Calculated properties

compound  space group  functional  volume [Å³/atom]  lab value
YLuInSc3Pd6  Imm2  r²SCAN  18.7  -
Ta2MoN3  P-62m  r²SCAN  11.2  -
Ta4Pt  I4/m  EAM (force field)  17.8  -
tetragonal RhSbTa₆  P4̄m2  HSE  17.6  -
Ba6Au3Sb2As  Immm  HSE  34.2  -
La2GeI2  R-3m  HSE06+D3  38.1  volume 37.51 Å³/atom (diffraction)
orthorhombic Ba₃Hg₂Mg₃N₃Sr₃Zn  Pmmm  BEEF-vdW  27.2  -
tetragonal Pd₄Sb₄Ti₂Zr  I4̄2m  PET-MAD-S 1.6 (machine-learned potential)  21.9  -